DFT results

[PBE+D3] 2H-Au, -1.6% equibiaxial strain in (11-20): mean atomic volume = 17.1 Å³ per atom; vs experimental value: unstrained Au (P63/mmc): volume = 17.77 Å³/atom (diffraction)
[MACE-MPA-0+D3(BJ) (machine-learned potential)] TiSnS3Se (P3m1), +1.6% biaxial strain in the (0001) plane: lowest zone-centre optic mode frequency (negative when imaginary) = 28.53 cm^-1
[GGA-PBE] WVAs2Cl2 (P-6m2), at 4 GPa: density of states N(E) averaged over approximately EF ± 0.2 eV = 0.588 states/eV per atom
[PET-OMAD-S (machine-learned potential)] 2H-InAs, +1% [1-100] uniaxial strain: lowest zone-centre optic mode frequency (negative when imaginary) = 38.84 cm^-1
[GGA-PBE] tetragonal TiTaNb5N7 (I4mm, #107), under 8 GPa: density of states N(E) averaged over approximately EF ± 0.4 eV = 0.436 states/eV per atom
[SevenNet-l3i5 (machine-learned potential)] orthorhombic MgSn2O5 (Cmcm, #63): mean atomic volume = 13.5 Å³ per atom
[LDA] KLiPdBr4 (Pmmm) (remark: doubtful): hole effective mass (harmonic mean over directions) = 1.291 m_0
[MACE-MPA-0+D3(BJ) (machine-learned potential)] cubic Sb2O3 (Fd-3m, #227), (001) in-plane biaxial strain of +1%, no out-of-plane cell relaxation: energy difference ΔE with respect to the unstrained lattice = 0.528 meV/atom, average of the two in-plane principal stresses (tension taken as positive) = 0.464 GPa
[revPBE] orthorhombic TiPdSi (F222, #22): mean atomic volume = 15.5 Å³ per atom
[GFN1-xTB (tight binding)] hcp Ru: arithmetic mean of the Voigt and Reuss shear moduli = 148.5 GPa, Hill Young's modulus EH = 362.7 GPa, elastic stiffness c11 = 414.8 GPa, elastic stiffness c12 = 113.7 GPa, elastic stiffness c13 = 105.5 GPa, elastic stiffness c33 = 471.5 GPa; vs experimental value: shear modulus = 176 GPa, Young's modulus = 432 GPa (hcp), C11 = 562.6 GPa (hcp, single crystal, 298 K), C12 = 187.2 GPa, C13 = 168 GPa (hexagonal, single crystal, 298 K), C33 = 624.2 GPa (hcp, single crystal, 298 K)
[r²SCAN] tetragonal La3Ti2RuO9 (P4/mmm, #123) (remark: doubtful: it includes the strain energy of another functional's geometry): E_f = -3.11 eV/atom
[PET-OMat-S (machine-learned potential)] MnFe2Co2Ni7 (Pmmm): lowest zone-centre optic mode frequency (negative when imaginary) = 109.7 cm^-1
[GGA-PBE] Ta4VC5 (I4/mmm): E_f = -0.59 eV/atom
[optB88-vdW] monoclinic WMoTe4 (P21/m, #11): density of states N(E) averaged over approximately EF ± 0.4 eV = 0.333 states/eV per atom
[r²SCAN] MgHgZn2O4 (P3m1), +2.25% shear strain between [0001] and [1-100] (remark: doubtful: the gap is so narrow that the bands may be crossed or inverted): calculated bandgap energy = 0.12 eV
[LDA] 2H-CuGaO2 (P63/mmc, #194): mean atomic volume = 10.5 Å³ per atom; vs experimental value: CuGaO2 (R-3m): volume = 11.32 Å³/atom (diffraction)
[GW (G0W0@PBE)] tetragonal GaAl2PAs2 (I-4m2, #119), +2% equibiaxial strain in (001): calculated smallest direct gap = 1.792 eV
[MACE-MPA-0 (machine-learned potential)] rhombohedral Ti3Nb2N5 (R-3m, #166): lowest zone-centre optic mode frequency (negative when imaginary) = 100.0 cm^-1
[MACE-MPA-0 (machine-learned potential)] monoclinic SnHfSi2O8 (Pm, #6): lowest zone-centre optic mode frequency (negative when imaginary) = 109.1 cm^-1
[GGA-PBE] Mn3Cu3CdAl5 (P4mm): density of states N(E) averaged over approximately EF ± 0.4 eV = 0.468 states/eV per atom, spin polarization near the Fermi level = -20.52 %, largest atomic spin magnetic moment = 2.627 μB
[MACE-MPA-0 (machine-learned potential)] tetragonal SrAuMnAs2 (I-4m2, #119): mean atomic volume = 22.4 Å³ per atom
[GGA-PBEsol] KNa2Cl3 (Immm): mean atomic volume = 24.7 Å³ per atom
[GGA-PBEsol] CdGa2S4 (Fd-3m), on the lattice of CdIn2S4: hole effective mass (harmonic mean over directions) = 0.775 m_0; vs experimental value: unstrained CdGa2S4 (I-4): hole mass = 0.59 m_e (single crystal, 10 K, analysis of measured exciton spectra)
[GGA-PBEsol] cubic perovskite LaAlO3, +2.4% equibiaxial strain in (001): energy difference ΔE with respect to the unstrained lattice = 13.87 meV/atom, average of the two in-plane principal stresses (tension taken as positive) = 8.529 GPa